Q: What does PET-MAD-S 1.6 (machine-learned potential) give for TlPbCl3 [Pnma]?
A: The V/N is 29.8 Å³/atom.

Task: estimate the WC result for Cd3 S4 Zn1 [R-3m].
Answer: V/N 18.8 Å³/atom

Task: estimate the PBEsol result for Ag3In2 [P-3m1].
Answer: V/N 20.5 Å³/atom

Q: What does HSE06 give for CuBC$_4$N$_4$ (copper(I) tetracyanoborate) [P-43m]?
A: The V/N is 16.1 Å³/atom.

Q: What does PBEsol give for Ge3 Ni2 Sc2 [Cmcm] (-1% biaxial strain in the (001) plane)?
A: The V/N is 15.2 Å³/atom.

Q: What does MS0 give for cubic perovskite SrNbO$_3$ [Pm-3m] (at 10 GPa)?
A: The V/N is 12.6 Å³/atom.
Measurements on SrNbO3 (Pnma) at ambient pressure find a volume of 13.07 Å³/atom (diffraction).

Q: What does PBEsol give for Fe5Co2Ni [Cmm2] (-2% uniaxial strain along [100])?
A: The V/N is 10.8 Å³/atom.

Q: What does r2SCAN give for Ta3Co4Ge4 [Immm]?
A: The V/N is 13.7 Å³/atom.

Q: What does HSE06 give for magnesium metasilicate post-perovskite [Cmcm] (-3% biaxial strain in the (001) plane)?
A: The V/N is 7.7 Å³/atom.
As measured, unstrained MgSiO3 (Pbca) has a volume of 10.42 Å³/atom (diffraction).

Q: What does HSE06+D3 give for Xe (xenon) [Im-3m] (at 1.5 GPa)?
A: The V/N is 52.1 Å³/atom.

Q: What does HSE06+D3 give for Sc2Sb2Se3Te3 [Pm] (at 2 GPa)?
A: The V/N is 26.5 Å³/atom.

Task: estimate the r2SCAN-L result for Al4 In1 P4 Sb1 [R3m].
Answer: V/N 23.0 Å³/atom

Q: What does CHGNet 0.3.0 (machine-learned potential) give for alpha-Sr$_2$VO$_4$ (-0.75% biaxial strain in the (001) plane)?
A: The V/N is 13.6 Å³/atom.
Measurements on unstrained Sr2VO4 (I4/mmm) find a volume of 13.22 Å³/atom (diffraction).

Task: estimate the r2SCAN result for Mg6Pd2AlGa [Pmm2] (-0.5% uniaxial strain along [010]).
Answer: V/N 19.0 Å³/atom

Q: What does HSE06 give for Ba3 N1 [Cmme]?
A: The V/N is 47.0 Å³/atom.

Task: estimate the PET-OMat-S (machine-learned potential) result for O3 V1 Zn1 [R-3].
Answer: V/N 10.6 Å³/atom

Q: What does HSE06 give for Ag1 In1 Ti6 [Pm-3] (at 1.5 GPa)?
A: The V/N is 17.1 Å³/atom.

Q: What does MACE-MPA-0 (machine-learned potential) give for PbSb$_2$O$_6$ (lead metaantimonate) [P-31m]?
A: The V/N is 15.3 Å³/atom.
Experimentally, it has a volume of 14.49 Å³/atom (diffraction).

Q: What does GFN1-xTB (tight binding) give for Al7 As3 P2 Sb2 [Cm]?
A: The V/N is 22.4 Å³/atom.

Task: estimate the optB88-vdW result for WGe$_2$ (tungsten digermanide) [I4/mmm] (-1.2% biaxial strain in the (110) plane).
Answer: V/N 15.6 Å³/atom

Q: What does r2SCAN+rVV10 give for Mn1 Pt3 Si4 Y2 [P-4m2]?
A: The V/N is 16.5 Å³/atom.

Task: estimate the PET-OMat-S (machine-learned potential) result for V5Ag7 [C2/m].
Answer: V/N 16.3 Å³/atom

Task: estimate the GFN1-xTB (tight binding) result for InGaP2 [P3m1] (-3% biaxial strain in the (0001) plane).
Answer: V/N 23.1 Å³/atom

Q: What does PET-MAD-S 1.6 (machine-learned potential) give for Hf5Pt3 [P-4m2]?
A: The V/N is 18.5 Å³/atom.